zinc-blende gallium bismuthide, -1% biaxial strain in the (110) plane | DFT-PBE | theoretical density: 6.971 g/cm3 | average nearest-neighbor distance ⟨d$_{NN}$⟩: 2.779 Å | shortest Bi nearest-neighbour distance: 2.779 Å | d$_{max}$ from Bi to its first coordination shell: 2.788 Å | strain perpendicular to the (110) plane: 0.797 %
TiLa$_2$SrO$_6$ in R32, #155 | DFT-PBEsol | theoretical density: 4.994 g/cm3 | average nearest-neighbor distance ⟨d$_{NN}$⟩: 2.087 Å | unit-cell edge length a: 6.086 Å | c-axis length: 15.84 Å | average of the 6 shortest interatomic distances from the La site: 2.417 Å
MoPt2-type Pt$_2$V | DFT-PBEsol | theoretical density: 17.24 g/cm3 | average nearest-neighbor distance ⟨d$_{NN}$⟩: 2.673 Å | unit-cell edge length a: 2.706 Å | lattice parameter b: 3.784 Å | c-axis length: 8.300 Å | average of the 12 shortest interatomic distances from the Pt site: 2.721 Å; vs observed: a = 2.73, b = 3.8, c = 8.323 Å (diffraction, on the paper's own axes)
AgCo in P3m1, #156, spins alternating (11-20) planes | DFT-PBEsol | theoretical density: 10.16 g/cm3 | average nearest-neighbor distance ⟨d$_{NN}$⟩: 2.436 Å
CsPbI3 in P4/mbm | DFT-r2SCAN | theoretical density: 4.837 g/cm3 | average nearest-neighbor distance ⟨d$_{NN}$⟩: 3.356 Å | unit-cell edge length a: 8.750 Å | c-axis length: 6.464 Å | average of the 6 shortest interatomic distances from the Pb site: 3.208 Å; vs observed: a = 8.827, c = 6.299 Å (β, tetragonal perovskite, high-temperature phase)
Ga$_2$Tl$_2$Se$_3$Te in P3m1, #156 | PBE+D3(BJ) | theoretical density: 6.643 g/cm3 | average nearest-neighbor distance ⟨d$_{NN}$⟩: 2.641 Å | unit-cell edge length a: 4.015 Å | c-axis length: 16.34 Å | average of the 4 shortest interatomic distances from the Tl site: 2.791 Å
wüstite (iron(II) oxide), -2% biaxial strain in the (001) plane | DFT (LDA) | theoretical density: 6.593 g/cm3 | average nearest-neighbor distance ⟨d$_{NN}$⟩: 2.046 Å | shortest O nearest-neighbour distance: 2.046 Å | d$_{max}$ from O to its first coordination shell: 2.160 Å | strain perpendicular to the (001) plane: 3.462 %; vs observed: unstrained FeO (rock-salt, Fm-3m): density = 5.87 g/cm³ (298 K, wuestite Fe_xO, nominally FeO, X-ray density)
AlBNAs in R3m, #160 | DFT-PBEsol | theoretical density: 4.248 g/cm3 | average nearest-neighbor distance ⟨d$_{NN}$⟩: 1.791 Å | unit-cell edge length a: 3.249 Å | c-axis length: 16.26 Å | average of the 3 shortest interatomic distances from the Al site: 1.952 Å
HfTa$_2$C$_3$ in I4/mmm, #139 | DFT-PBEsol | theoretical density: 14.09 g/cm3 | average nearest-neighbor distance ⟨d$_{NN}$⟩: 2.228 Å | unit-cell edge length a: 3.177 Å | c-axis length: 13.46 Å | average of the 6 shortest interatomic distances from the Hf site: 2.255 Å
Ge$_5$Sn$_7$ in Pmm2, #25 | DFT-PBEsol | theoretical density: 5.595 g/cm3 | average nearest-neighbor distance ⟨d$_{NN}$⟩: 2.648 Å | unit-cell edge length a: 4.367 Å | lattice parameter b: 4.374 Å | c-axis length: 18.55 Å | average of the 4 shortest interatomic distances from the Sn site: 2.710 Å
Al$_2$LaN$_3$ in P$\bar{3}$m1, #164 | DFT-PBEsol | theoretical density: 5.868 g/cm3 | average nearest-neighbor distance ⟨d$_{NN}$⟩: 2.168 Å | unit-cell edge length a: 3.125 Å | c-axis length: 7.860 Å | average of the 6 shortest interatomic distances from the Al site: 2.120 Å
Cd$_2$Ca in P6/mmm, #191 | DFT-PBEsol | theoretical density: 5.898 g/cm3 | average nearest-neighbor distance ⟨d$_{NN}$⟩: 3.010 Å | unit-cell edge length a: 4.917 Å | c-axis length: 3.563 Å | average of the 10 shortest interatomic distances from the Cd site: 3.219 Å
Zn$_2$PF in P$\bar{6}$m2, #187 | r2SCAN+D3(BJ) | theoretical density: 4.570 g/cm3 | average nearest-neighbor distance ⟨d$_{NN}$⟩: 2.328 Å | unit-cell edge length a: 4.035 Å | c-axis length: 4.657 Å | average of the 3 shortest interatomic distances from the F site: 2.329 Å
Ni2H in R-3m, spins alternating (11-20) planes | DFT-PBE | theoretical density: 8.267 g/cm3 | average nearest-neighbor distance ⟨d$_{NN}$⟩: 1.830 Å
Ba2AlTaO6 in Fm-3m | DFT-PBEsol | theoretical density: 7.607 g/cm3 | average nearest-neighbor distance ⟨d$_{NN}$⟩: 2.146 Å | unit-cell edge length a: 7.964 Å | average of the 6 shortest interatomic distances from the Al site: 1.974 Å
Zn$_2$CdS$_3$ in P3m1, #156 | DFT-PBE | theoretical density: 4.270 g/cm3 | average nearest-neighbor distance ⟨d$_{NN}$⟩: 2.384 Å | unit-cell edge length a: 3.949 Å | c-axis length: 9.771 Å | average of the 4 shortest interatomic distances from the S site: 2.429 Å
InVO$_4$ (indium vanadate) in Cmmm, #65 | DFT-PBE | theoretical density: 5.488 g/cm3 | average nearest-neighbor distance ⟨d$_{NN}$⟩: 1.922 Å | unit-cell edge length a: 6.645 Å | lattice parameter b: 6.928 Å | c-axis length: 3.020 Å | average of the 6 shortest interatomic distances from the In site: 2.157 Å; vs observed: InVO4 (phase not stated): density = 4.61 g/cm³ (crystalline phase)
CsP$_2$BiSe$_6$ in P2$_1$, #4 | DFT-PBE | theoretical density: 4.544 g/cm3 | average nearest-neighbor distance ⟨d$_{NN}$⟩: 2.415 Å | unit-cell edge length a: 7.224 Å | lattice parameter b: 7.848 Å | c-axis length: 11.37 Å | cell angle beta (conventional cell): 95.80 °
Ga$_2$Zn$_3$Ag$_3$ in Amm2, #38 | DFT-PBEsol | theoretical density: 8.808 g/cm3 | average nearest-neighbor distance ⟨d$_{NN}$⟩: 2.738 Å | unit-cell edge length a: 4.616 Å | lattice parameter b: 5.659 Å | c-axis length: 9.514 Å | average of the 12 shortest interatomic distances from the Ag site: 2.805 Å
ordered GaSe$_{0.875}$S$_{0.125}$ in Pm, #6 | r2SCAN+D3(BJ) | theoretical density: 4.922 g/cm3 | average nearest-neighbor distance ⟨d$_{NN}$⟩: 2.425 Å | unit-cell edge length a: 6.464 Å | lattice parameter b: 3.732 Å | c-axis length: 16.12 Å | cell angle beta (conventional cell): 97.61 °
ZrSc$_2$BaO$_6$ in P2$_1$/c, #14 | DFT-PBEsol | theoretical density: 4.544 g/cm3 | average nearest-neighbor distance ⟨d$_{NN}$⟩: 2.043 Å | unit-cell edge length a: 10.69 Å | lattice parameter b: 5.213 Å | c-axis length: 5.465 Å | cell angle beta (conventional cell): 95.86 °
Fe$_3$Pt$_2$ in Immm, #71 | DFT-PBE | theoretical density: 13.58 g/cm3 | average nearest-neighbor distance ⟨d$_{NN}$⟩: 2.655 Å | unit-cell edge length a: 2.707 Å | lattice parameter b: 3.698 Å | c-axis length: 13.62 Å | average of the 8 shortest interatomic distances from the Pt site: 2.668 Å
CoPd$_5$GeSi$_2$ in Amm2, #38 | DFT-PBE | theoretical density: 9.266 g/cm3 | average nearest-neighbor distance ⟨d$_{NN}$⟩: 2.409 Å | unit-cell edge length a: 3.652 Å | lattice parameter b: 11.27 Å | c-axis length: 6.268 Å | average of the 12 shortest interatomic distances from the Co site: 2.677 Å
cubic Laves phase Co$_2$Zr, spins alternating (001) planes | DFT-PBE | theoretical density: 8.494 g/cm3 | average nearest-neighbor distance ⟨d$_{NN}$⟩: 2.576 Å; vs observed: Co2Zr (Fd-3m): density = 8.46 g/cm³